r2SCAN predicts that orthorhombic ThMnB4 (thorium manganese boride) [Pbam] has a largest atom-resolved magnetic moment of 2.65 μB, a saturation magnetic polarisation J_s of 0.00 T, a magnitude of the spin polarization at the Fermi level of 0.00 % and an energy of the lowest non-ferromagnetic order relative to the ferromagnetic state of -25 meV per magnetic atom.

r2SCAN+U gives hexagonal Zr2TiO3 (zirconium titanium oxide) [P-6] a largest atom-resolved magnetic moment of 0.71 μB, a saturation magnetic polarisation J_s of 0.00 T and an energy of the lowest non-ferromagnetic order relative to the ferromagnetic state of -53.8 meV per magnetic atom.

r2SCAN gives orthorhombic SrFe2OS2 [Pmmn] a largest atom-resolved magnetic moment of 2.93 μB, a saturation magnetic polarisation J_s of 0.00 T and an energy of the lowest non-ferromagnetic order relative to the ferromagnetic state of -78 meV per magnetic atom. Experimentally, SrFe2OS2 (Pmmn) has an ordered moment of 3.31 μB (for Fe, 10 K, neutron powder diffraction).

r2SCAN+rVV10 predicts that Tb4Mn3GeO14 [R-3m] (remark: 4f moments left out; the magnetic order is undecided) has a largest atom-resolved magnetic moment of 2.58 μB, a saturation magnetic polarisation J_s of 0.43 T and an energy of the lowest non-ferromagnetic order relative to the ferromagnetic state of -2 meV per magnetic atom.

r2SCAN gives GdFeNi4 [P6/mmm] a largest atom-resolved magnetic moment of 7.17 μB, a saturation magnetic polarisation J_s of 0.40 T, a magnitude of the spin polarization at the Fermi level of 56 % and an energy of the lowest non-ferromagnetic order relative to the ferromagnetic state of -47 meV per magnetic atom.

r2SCAN predicts that rhombohedral Y-Fe compound YFe3 [R-3m] has a largest atom-resolved magnetic moment of 2.69 μB, a saturation magnetic polarisation J_s of 1.20 T, a magnitude of the spin polarization at the Fermi level of 47 % and an energy of the lowest non-ferromagnetic order relative to the ferromagnetic state of 92 meV per magnetic atom. Experiment gives it an ordered moment of 1.77 μB (polycrystal, for Fe, 2 K, mean over Fe sites) and a net moment of 1.22 μB/atom (at a low temperature).

r2SCAN+U predicts that tetragonal CrSnRuO6 (chromium tin ruthenium oxide) [P42nm] has a largest atom-resolved magnetic moment of 2.32 μB, a saturation magnetic polarisation J_s of 0.00 T and an energy of the lowest non-ferromagnetic order relative to the ferromagnetic state of -118 meV per magnetic atom.

r2SCAN gives tetragonal MoFe2B2 (molybdenum iron boride) [P4/mbm] a largest atom-resolved magnetic moment of 2.69 μB, a saturation magnetic polarisation J_s of 0.00 T, a magnitude of the spin polarization at the Fermi level of 0.00 % and an energy of the lowest non-ferromagnetic order relative to the ferromagnetic state of -40 meV per magnetic atom.

r2SCAN predicts that tetragonal Mn-Co-Ni-Cu compound Mn2CoNi4Cu [I4/mmm] has a largest atom-resolved magnetic moment of 3.58 μB, a saturation magnetic polarisation J_s of 1.47 T, a magnitude of the spin polarization at the Fermi level of 52 % and an energy of the lowest non-ferromagnetic order relative to the ferromagnetic state of 35 meV per magnetic atom.

r2SCAN gives CoPdCu2 [P-6m2] a largest atom-resolved magnetic moment of 2.04 μB, a saturation magnetic polarisation J_s of 0.45 T, a magnitude of the spin polarization at the Fermi level of 19 % and an energy of the lowest non-ferromagnetic order relative to the ferromagnetic state of 11 meV per magnetic atom.

r2SCAN+U predicts that Cs4FeRuO6 [P2/c] (remark: the magnetic order is undecided) has a largest atom-resolved magnetic moment of 3.71 μB, a saturation magnetic polarisation J_s of 0.00 T and an energy of the lowest non-ferromagnetic order relative to the ferromagnetic state of -11 meV per magnetic atom.

r2SCAN+U predicts that triclinic Tl3Cu2V2O8 (thallium copper vanadium oxide) [P-1] has a largest atom-resolved magnetic moment of 0.68 μB, a saturation magnetic polarisation J_s of 0.00 T and an energy of the lowest non-ferromagnetic order relative to the ferromagnetic state of -1.7 meV per magnetic atom.

r2SCAN+U gives monoclinic Dy2AlVO6 (dysprosium aluminum vanadium oxide) [P21/c] (remark: 4f moments left out; the magnetic order is undecided) a largest atom-resolved magnetic moment of 1.49 μB, a saturation magnetic polarisation J_s of 0.00 T and an energy of the lowest non-ferromagnetic order relative to the ferromagnetic state of 0.0 meV per magnetic atom.

r2SCAN predicts that rhombohedral Cu2InO4 (copper indium oxide) [R-3m] has a largest atom-resolved magnetic moment of 0.70 μB, a saturation magnetic polarisation J_s of 0.00 T, a magnitude of the spin polarization at the Fermi level of 0.00 % and an energy of the lowest non-ferromagnetic order relative to the ferromagnetic state of -10 meV per magnetic atom.

r2SCAN predicts that tetragonal Fe3Co9Si4 (iron cobalt silicide) [I4/mmm] has a largest atom-resolved magnetic moment of 3.02 μB, a saturation magnetic polarisation J_s of 1.41 T, a magnitude of the spin polarization at the Fermi level of 98 % and an energy of the lowest non-ferromagnetic order relative to the ferromagnetic state of 140 meV per magnetic atom.

r2SCAN gives MgCoMo4O8 [F-43m] a largest atom-resolved magnetic moment of 2.15 μB, a saturation magnetic polarisation J_s of 0.00 T and an energy of the lowest non-ferromagnetic order relative to the ferromagnetic state of -2 meV per magnetic atom.